| Crystal | Symmetry | Case | experiment | Theory | Remark | Result |
|---|---|---|---|---|---|---|
| wurtzite-derived Zn$_{3}$WN$_{4}$ | - | - | band gap 4.0 eV (powder, diffuse reflectance) | DD-r2SCANH with spin-orbit coupling | - | calculated bandgap energy 4.16 eV |
| Sc6As5Se | C2/m | (10-1) surface | - | r2SCAN+rVV10 | - | WF 3.88 eV |
| LiNb$_{2}$O$_{5}$ | No. 65 | - | - | HSE06 | - | calculated bandgap energy 0.00 eV |
| barium zinc orthosilicate | No. 173 | - | - | r²SCAN | - | density 4.70 g/cm3; energy relative to competing phases 10 meV per atom; crystal binding energy relative to isolated atoms 5.59 eV/atom |
| Cu3PSe4 | Pmn21 | (110) surface | - | r²SCAN | - | E$_{vac}$ − E$_{VBM}$ 4.82 eV |
| KLiSi$_{2}$O$_{5}$ | No. 4 | - | - | r2SCAN+rVV10 | - | shear elastic modulus 37 GPa; E-modulus 88 GPa |
| Y$_{4}$Ga$_{2}$N | No. 139 | - | - | r2SCAN+rVV10 | - | density 5.23 g/cm3; energy relative to competing phases 89 meV per atom; crystal binding energy relative to isolated atoms 5.00 eV/atom; N(E$_{F}$) 0.44 per eV per atom |
| Sr2CoNbO6 | Fm-3m | - | - | r2SCAN+U, without spin-orbit coupling, averaged at 300 K, over all directions | - | direction-averaged hole mass 3.97 mₑ |
| thallium antimony telluride | No. 166 | - | - | r²SCAN | - | net spin moment 0.00 μB per atom |
| Rb$_{2}$MgSnTe$_{4}$ | No. 121 | - | - | r2SCAN+rVV10 | - | volume 35.7 Å³ per atom |
| TiSi$_{2}$O$_{6}$ | No. 15 | point defect Sn$_{Ti}$ | - | r2SCAN, against HSE06's band edges | - | donor ionization energy 4.27 eV; energy separation between the deepest defect level and the nearest band edge 0.94 eV |
| Pr$_{2}$Mn$_{3}$Cu$_{9}$As$_{7}$ | No. 174 | - | - | r²SCAN | 4f moments left out; the magnetic order is undecided | net spin moment 0.23 μB per atom |
| Ca$_{6}$MoO$_{8}$ | No. 225 | - | - | r²SCAN | - | volume 14.1 Å³ per atom |
| Rb$_{3}$Au$_{7}$(111) | No. 65 | - | - | r²SCAN | - | WF 3.12 eV |
| Ni3Si | I4/mmm | - | Ni3Si (Pm-3m): Young's modulus 139.3 GPa | r²SCAN | - | shear elastic modulus 86 GPa; E-modulus 230 GPa |
| Ag3Rh2IrS6 | C2/m | neutral S vacancy | - | r²SCAN | - | vacancy-induced change in total magnetic moment 0.00 μB |